Formula & Symmetry & System & Theory & Average volume per atom [A^3/atom] & experiment \\
\hline
tetragonal NaYCdN2 & P-4m2 & - & PET-MAD-S 1.6 (machine-learned potential) & 20.1 & - \\
BaLaSn2O6 & R32 & - & SevenNet-l3i5 (machine-learned potential) & 15.0 & - \\
CuAu-ordered copper indium telluride & P-4m2 & - & PET-MAD-S 1.6 (machine-learned potential) & 30.3 & CuInTe2 (I-42d): volume 29.33 Å³/atom (diffraction) \\
GePbCSn & P3m1 & - & DFT-PBEsol & 23.0 & - \\
CrTi6C4Si & P-6m2 & - & PET-OMat-S (machine-learned potential) & 12.1 & - \\
trigonal Cd2Hg3ZnTe6 & P3m1 & P3m1 order with 20% unlike pairs & PET-OMAD-S (machine-learned potential) & 33.4 & - \\
hexagonal niobium diphosphide (NbP2) & P6/mmm & - & PET-OMAD-S (machine-learned potential) & 14.4 & - \\
monoclinic ordered Ge0.3125Si0.6875 & Pm & -0.5% biaxial strain in the (001) plane & DFT-PBE & 21.2 & - \\
monoclinic Ga4PAs2Sb & Pm & -0.5% biaxial strain in the (100) plane & PET-OMat-S (machine-learned potential) & 24.4 & - \\
Fe3TeO6 & R3 & - & DFT-PBEsol & 10.8 & - \\
orthorhombic V2WMoTe8 & Pmm2 & -1.5% biaxial strain in the (010) plane & rev-vdW-DF2 & 24.4 & - \\
tetragonal ordered Al0.5Ga0.5As & P4/mmm & - & SevenNet-l3i5 (machine-learned potential) & 19.0 & - \\
Cs4BiTaF12 & P-3m1 & -2% uniaxial strain along [1-100] & SevenNet-0+D3(BJ) (machine-learned potential) & 22.3 & - \\
rhombohedral CuAg7O4 & R-3m & -1% biaxial strain in the (10-10) plane & DFT-PBE & 17.8 & - \\
orthorhombic ZrV4N5 & Immm & -1.2% uniaxial strain along [100] & DFT-PBEsol & 9.2 & - \\
cubic MnGa4 & Im-3m & -3% uniaxial strain along [110] & DFT-PBE & 17.4 & - \\
Ni5Pd3 & I4/mmm & +0.5% biaxial strain in the (001) plane & MEAM (force field) & 12.7 & - \\
YSn3 & Fm-3m & at 2 GPa & PET-OMat-S (machine-learned potential) & 27.0 & - \\
monoclinic NaMnCu2F7 & C2/c & - & PBE+U & 13.1 & - \\
B1 barium selenide & - & - & AM05 & 35.8 & volume 35.94 Å³/atom (diffraction) \\
matlockite-type BaFCl & P4/nmm & - & PET-OMAD-S (machine-learned potential) & 22.7 & volume 23.56 Å³/atom (diffraction) \\
SnGeSi2O8 & C2 & +0.8% uniaxial strain along [100] & DFT-r2SCAN & 15.2 & - \\
monoclinic ordered Hf0.5Zr0.5O2 & C2/m & -1% biaxial strain in the (010) plane & MACE-MPA-0 (machine-learned potential) & 11.1 & - \\
orthorhombic ordered Zr0.25Ti1.75N & Amm2 & -3% uniaxial strain along [001] & DFT-PBE & 12.7 & - \\